DFT results

According to r²SCAN, rhombohedral Cd1 Hg1 S1 Se1 in #160 has a magnetic moment per atom of 0.00 μB per atom.
At the r²SCAN level, Tc4Co11Ge5 in R-3m shows a bulk modulus B of 219 GPa.
At the r²SCAN+U level, CsNiInF6 in Imma shows a magnetic moment per atom of 0.00 μB per atom.
According to r²SCAN+rVV10, monoclinic Ge2 Rb2 Se5 in #15 has a bulk modulus B of 15 GPa.
At the r²SCAN level, a (001)-oriented tetragonal Li3 Pd1 Sr1 surface in #107 shows a surface energy γ of 0.37 J/m2.
According to HSE06, monoclinic CuC2N2H10Cl4 in #14 has a theoretical bandgap of 2.74 eV.
According to r²SCAN+rVV10, monoclinic S3 Ta1 in #12 has a volume of 19.6 Å3/atom. When S3 Ta1 (C2/m) is measured, the volume is 19.46 Å³/atom (293 K, diffraction).
At the r²SCAN level, a (211)-oriented tetragonal B1 W2 surface in #140 shows a surface energy γ of 3.28 J/m2.
At the r²SCAN level, perovskite RbUO3 shows a G-modulus of 75 GPa and a Young modulus of 193 GPa.
According to r²SCAN, a (10-11)-oriented hexagonal Co6 Ge6 Ti1 surface in #191 has a surface energy γ of 1.54 J/m2.
At the HSE06 level, orthorhombic Bi2 S5 Sr2 in #62 shows a theoretical minimum direct energy gap of 1.80 eV and a theoretical SOC-corrected band gap of 1.27 eV.
At the HSE06 level, orthorhombic Mn1 Nb2 O6 in #60 shows a theoretical minimum direct energy gap of 3.46 eV.